First-principles data

crystal; space group; case; theory; remark; result; experiment
SnGe; Pmma; +1.5% shear strain between [100] and [010]; PBE+D3(BJ); without LO-TO splitting; maximum zone-center phonon frequency (no LO-TO splitting) 225 1/cm; -
wurtzite aluminum phosphide; P6_3mc, #186; -; r2SCAN; -; Debye temperature Θ_D from the average sound velocity 559.5 K; AlP (F-43m): Debye temperature 687 K (300 K)
β-diniobium nitride; -; under biaxial strain of -3.6% in the (0001) plane, other dimensions fixed; LDA; -; "strain energy 75.86 meV atom⁻¹; ⟨σ_∥⟩ (tension positive) -27.91 GPa"; -
Nb2Ta2HfN5; I4mm, #107; under biaxial strain of +1.5% in the (001) plane, other dimensions fixed; PBE; -; ⟨σ_∥⟩ (tension positive) 11.13 GPa; -
LiAgCl2; R-3m, #166; +0.5% uniaxial deformation along [0001]; PBEsol; -; computed energy band gap 2.42 eV; -
ThPt5; P6/mmm; -; PET-OMat-S (machine-learned potential); -; bulk elastic modulus 194 GPa; -
TiTe2; -; sheet, +1.2% biaxial strain in its plane; r2SCAN; -; workfunction 4.98 eV; -
Pb2SSe; P4/mmm; -; PBE; -; computed energy band gap 0.17 eV; PbS0.5Se0.5 (alloy, Fm-3m): band gap 0.33 eV (300 K)
Cd2Zn3S4Se; R3m; at 0.5 GPa; r2SCAN; -; average electron effective mass 0.17 m₀; -
Sb2STe2; R3m; -; PBE+D3(BJ); -; computed direct gap E_g,dir 0.443 eV; -
Ga2PAs; Cm; -3% biaxial strain in the (100) plane; LDA; -; atomic volume 20.3 Å³ per atom; -
RuC2; Pmmn; -; PBE; -; "DOS within ~0.4 eV of E_F 0.611 states/eV per atom; highest zone-center phonon frequency of the computed cell 1480 1/cm; intraband plasma frequency ω_p (isotropic average) 4.756 eV; mean ρ_0 × λ over crystal directions 8.454 10⁻¹⁶ Ω m²"; -
Al3InP4; P-43m; -0.5% biaxial strain in the (001) plane; PBEsol; -; lowest zone-centre optic mode frequency (negative when imaginary) 89.84 1/cm; -
KCsTeCl6; F-43m, #216; +2% axial strain along [110] at fixed cross-section; HSE06@PBE; -; computed direct gap E_g,dir 3.675 eV; -
Ta2NbGe3Si3; C2; +0.5% uniaxial strain along [100]; PET-OMat-S (machine-learned potential); -; atomic volume 15.6 Å³ per atom; -
wurtzite zinc selenide; -; +0.75% biaxial strain parallel to (0001); PBEsol; without LO-TO splitting; maximum zone-center phonon frequency (no LO-TO splitting) 213 1/cm; unstrained ZnSe (zinc blende, F-43m): highest zone-centre phonon 205 cm⁻¹ (powder, 300 K, Raman scattering)